When LiAuI2 (space group P3_221) is calculated with r2SCAN+rVV10, the net magnetization is 0.00 μ_B/atom.
When Ag5Hg2Cl9 (space group P-1) is calculated with r2SCAN meta-GGA, the mass per unit volume is 5.43 g cm⁻³ and the atomisation energy per atom is 2.35 eV/atom.
When AcRhTe (space group P2_13) is calculated with r2SCAN+rVV10, the net magnetization is 0.00 μ_B/atom.
We ran DFT (PBE) on Rb2HfAs2 (space group Ibam) and found that its mass per unit volume is 4.44 g cm⁻³ and its atomisation energy per atom is 3.44 eV/atom.
We ran r2SCAN meta-GGA on ScNbO4 (space group Pnc2) (no spin) and found that its calculated band gap is 3.82 eV. In the lab, ScNbO4 (monoclinic wolframite-type, P2/c) shows a band gap of 4.8 eV (powder, UV-vis diffuse reflectance).
We ran r2SCAN+U on UWO5 (space group P222_1) and found that its mass per unit volume is 8.49 g cm⁻³ and its formation energy ΔEcp relative to the most competing phases is 16 meV per atom.
When Dion–Jacobson layered perovskite RbCa2Ta3O10 is calculated with DFT (PBE), the mean atomic volume is 14.8 Å³/atom. Experiment gives it a volume of 13.99 Å³/atom (diffraction).
We ran DFT (PBE) on CaIn2AsP (space group P-3m1) and found that its net magnetization is 0.00 μ_B/atom.
When CuTiO3 (space group Cc) is calculated with r2SCANh, the formation energy per atom is -2.28 eV/atom.
When SrMn2O4 (space group C222_1) is calculated with r2SCAN+U+rVV10, the mean atomic volume is 11.7 Å³/atom.
We ran DFT (PBE) on RbAu (space group Fm-3m) and found that its mean atomic volume is 45.3 Å³/atom. Experimentally, RbAu (Pm-3m) has a volume of 34.41 Å³/atom (293 K, diffraction).
We ran r2SCAN meta-GGA on VReMn (space group I4mm) and found that its mass per unit volume is 11.86 g cm⁻³, its formation energy ΔEcp relative to the most competing phases is 126 meV per atom, its atomisation energy per atom is 5.31 eV/atom and its electronic DOS g(EF) is 0.49 per eV per atom.
When Ge2TeI2 (space group R-3m) is calculated with r2SCAN+rVV10, the net magnetization is 0.00 μ_B/atom.
We ran r2SCAN meta-GGA on YPdCdGe2 (space group I-4m2) and found that its formation energy per atom is -0.58 eV/atom.
When KTa(AsO4)2 (space group R-3) is calculated with r2SCAN meta-GGA, the mean atomic volume is 16.0 Å³/atom.
When Gd2ScH3S3 (space group P-62m) is calculated with r2SCAN meta-GGA, the bulk modulus B0 is 98 GPa.